Computed values

compound; symmetry; case; method; remark; result; experimental value
Ag₆Cu₃Al₂Sn₄; C2/m, #12; -; rVV10; -; formation energy 0.1 eV atom⁻¹; -
HfTi3C2N2; R3m; -; PBEsol; -; wavenumber of the lowest-lying optical phonon at the Brillouin zone centre (negative if imaginary) 125.7 cm^-1; -
Nb₂V₂B₃; C2/m, #12; -; PBEsol+DMFT; -; "maximum long-time d-shell magnetic moment in the paramagnetic phase 0.145 μ_B; largest instantaneous d-shell moment m_inst 1.743 μ_B; ratio of the quasiparticle effective mass to the band mass 1.160"; -
La₂RuCo₃(101̄0) surface; P6₃/mmc, #194; 8.9-Å-thick slab; PBEsol; -; net magnetization 0.4 μ_B/atom; -
Mn₂RuSn(110) surface; F4̄3m, #216; 8.6-Å-thick slab; PBEsol; doubtful; specific surface energy 1.9 J/m2; -
rutile TiO₂; P4₂/mnm, #136; La_Ti, doped with 25% lanthanum; PBEsol; -; "calculated widest DOS gap near the Fermi level E_F 2.143 eV; calculated electronic gap between occupied and empty levels 0.395 eV"; undoped TiO2 (rutile, P42/mnm): band gap = 3.0 eV (direct)
InGaAlAs₃(112̄0) surface; P3m1, #156; 10.3-Å-thick slab; PBEsol; -; electron affinity χ 4.3 eV; -
K₂Li₂HfSe₄; C2/m, #12; -; PET-MAD-S 1.6 (machine-learned potential); -; formation energy -1.5 eV atom⁻¹; -
CaCo₂Sn₂(101) surface; I4/mmm, #139; 3.9-Å-thick slab; PBEsol+SOC; doubtful; work function 4.3 eV; -
Fe₆SiGe₂; P6̄2m, #189; -; SevenNet-0 (machine-learned potential); -; formation energy -0.2 eV atom⁻¹; -
NbMnAs(101̄0) surface; P6̄2m, #189; 22.3-Å-thick slab; HSE12s; not the ground state; calculated E_gap 0.0 eV; -
BaSr; -; film, in (101̄0) orientation,, t ≈ 11 Å, outermost Ba atoms replaced with Ca; HSE06; -; calculated E_gap 0.0 eV; -
D03 Fe₃Ga; Fm3̄m, #225; Mn_Ga, 1/8 substitution; PET-OMat-S (machine-learned potential); -; ΔE_sub 0.5 eV; -
ilmenite-type ZnSnO₃(0001) surface; -; 9.4-Å-thick slab; r²SCAN; -; calculated minimum vertical band gap 2.731 eV; bulk ZnSnO3 (R-3): band gap = 3.7 eV (powder, optical absorption)
MgCoGa2; P21/c; (010) surface, 3.6 Å film; LDA; doubtful: it includes the strain energy of another functional's geometry; specific surface energy 1.4 J/m2; -
RhNbSe₂Te₂; Pm, #6; ultrathin sheet, 2-layer-thick film; r2SCAN+D3(BJ); doubtful; work function 5.1 eV; -
Zn₃Hg₂Se₂Te₃; Cm, #8; -; PET-OMAD-S (machine-learned potential); -; Debye temperature from elastic constants 183.5 K; -
Y₃Ru₃Ga₈; C2/m, #12; Ga_Ru (q = 0) (6-fold site), 28-site supercell, all Δμ = 0 relative to the elemental phases; HSE06; doubtful: it includes the strain energy of another functional's geometry; E_f 0.5 eV; -
Sc₃Te₄; Pbam, #55; S_Te (4-fold site), 1/16 substitution; r2SCAN+SOC; -; N(E) within ~0.4 eV of E_F 0.388 states/eV per atom; -
Ca₂GeO₄; Fddd, #70; In_Ge, 1/4 substitution; r2SCAN+D3(BJ); -; "cell spin magnetic moment 1 μ_B; highest spin moment of any atom 0.194 μ_B"; -
CdCo₂F₆; P3̄1m, #162; -; HSEsol; -; net magnetization 0.7 μ_B/atom; -
CaCdI₄; C2/m, #12; I_Ca (q = 0), 36-site supercell, all Δμ = 0 relative to the elemental phases; LDA; doubtful: it includes the strain energy of another functional's geometry; E_f 6.1 eV; -
IrCoGe₂; Fm3̄m, #225; In_Ge, 1/16 substitution; PBEsol+DMFT; -; "maximum long-time d-shell magnetic moment in the paramagnetic phase 0.896 μ_B; largest instantaneous d-shell moment m_inst 1.544 μ_B"; -
Zn₃TeSe₂; I2₁2₁2₁, #24; -; LDA; -; average electron effective mass 0.07 m_0; -